{"compound": "Zn2PI", "system": "sulfur atom occupying a phosphorus lattice site in a sheet, sublattice concentration 1/9", "method": "HSEsol", "remark": "doubtful", "CBM depth below vacuum [eV]": 3.24}
{"compound": "V3TiO8", "space_group": "Cm, monoclinic", "method": "GGA-PBE", "mean atomic volume [Å3/atom]": 11.6}
{"compound": "AlGaAsSb(11-20) slab", "space_group": "P3m1, trigonal", "system": "6.2 Å thin film", "method": "LAK", "CBM depth below vacuum [eV]": 4.54}
{"compound": "SnCs2Cl2I4", "space_group": "I4/mmm, tetragonal", "method": "GGA-PBE", "mean atomic volume [Å3/atom]": 43.3}
{"compound": "HfSi", "system": "(100) film, about 14 Å thick", "method": "GGA-PBE", "cell parameter a [Å]": 3.794, "length of lattice vector b [Å]": 5.247, "average nearest-neighbor distance [Å]": 2.570, "vertical distance between the top and bottom atoms [Å]": 12.14}
{"compound": "TiSnBa2O6", "space_group": "Amm2, orthorhombic", "system": "neutral barium vacancy, 30-atom supercell, referenced to the pure elements", "method": "r²SCAN", "remark": "doubtful: it includes the strain energy of another functional's geometry", "energy of formation [eV]": 10.09}
{"compound": "CdHg5Te6", "space_group": "P31m", "system": "neutral Hg vacancy (site 1 of 2), 36-atom cell", "method": "GGA-PBEsol", "average outward relaxation of the first-neighbor shell around the defect [Å]": -0.292, "largest atomic shift in the host crystal [Å]": 0.318}
{"compound": "C49 titanium disilicide(001) slab", "space_group": "Cmcm, orthorhombic", "system": "8.8 Å thin film", "method": "PET-OMat-S (machine-learned potential)", "surface energy σ [J m⁻²]": 1.65}
{"compound": "strontiofluorite (strontium difluoride)", "system": "(111) facet, 13.5 Å thin film", "method": "HSE06@PBE", "CBM depth below vacuum [eV]": 1.14}
{"compound": "β-Ga2O3", "space_group": "C2/m", "method": "SevenNet-l3i5 (machine-learned potential)", "mean atomic volume [Å3/atom]": 11.0, "expt.": "volume = 10.44 Å³/atom (273 K, diffraction)"}
{"compound": "GeAsSe", "space_group": "Pnna, orthorhombic", "system": "sheet, 3 layers thick", "method": "HSE06+D3(BJ)", "theoretical smallest direct gap [eV]": 2.426}
{"compound": "TiNbRu2", "space_group": "P4/mmm", "method": "MACE-MPA-0 (machine-learned potential)", "stiffness matrix element C44 [GPa]": 57.52}
{"compound": "alpha-quartz germanium oxide(0001) slab", "space_group": "P3_121, trigonal", "system": "7.5 Å thin film", "method": "PET-OMAD-S (machine-learned potential)", "surface energy σ [J m⁻²]": 0.87}
{"compound": "Ga4Ti2Y", "space_group": "I4/mmm, tetragonal", "method": "vdW-DF-C09", "electronic DOS in a window of about ±0.4 eV centered on the Fermi energy [states/eV per atom]": 0.787}
{"compound": "WNbTe4", "space_group": "P-6m2, hexagonal", "system": "neutral tellurium-on-niobium antisite defect, 24 atoms/cell", "method": "rev-vdW-DF2", "electronic DOS in a window of about ±0.4 eV centered on the Fermi energy [states/eV per atom]": 0.410}
{"compound": "manganese metagermanate (MnGeO3)", "space_group": "R3c, rhombohedral", "system": "neutral manganese vacancy, 40 atoms/cell", "method": "GGA-PBE", "average outward relaxation of the first-neighbor shell around the defect [Å]": 0.079, "largest atomic shift in the host crystal [Å]": 0.247}